DFT results

Task: estimate the r2SCAN+rVV10 result for InGaAsP in Pmm2 (remark: doubtful: it includes the strain energy of another functional's geometry).
Answer: formation enthalpy -0.37 eV atom⁻¹

Task: estimate the PBE result for ordered HgSe₀.₄Te₀.₆ in Cm.
Answer: formation enthalpy -0.17 eV atom⁻¹

In the lab, ZnAg (Pm-3m) shows a formation enthalpy of -13 kJ/mol.
Task: estimate the PBEsol result for ZnAg in P4/mmm (input structure: Cmmm, No. 65).
Answer: formation enthalpy -0.06 eV atom⁻¹

Q: What does MS2 give for Fe₃WSr₄O₁₂ in P4/mmm (remark: doubtful: it includes the strain energy of another functional's geometry)?
A: The formation enthalpy is -2.38 eV atom⁻¹.

Task: estimate the PET-OMAD-S (machine-learned potential) result for ordered HfGa₀.₅Al₀.₅ in Cmmm.
Answer: formation enthalpy -0.42 eV atom⁻¹

Q: What does PBEsol give for Al₂Ta₃Sc₃N₂ in Amm2?
A: The formation enthalpy is -0.87 eV atom⁻¹.

Task: estimate the r²SCAN result for CuZn2AlSe4 in I-42m (remark: doubtful: it includes the strain energy of another functional's geometry).
Answer: formation enthalpy -0.80 eV atom⁻¹

Q: What does PBEsol give for GaYO₃ in R3̄ (43% unlike-species pairs, R3̄ ordering)?
A: The formation enthalpy is -2.62 eV atom⁻¹.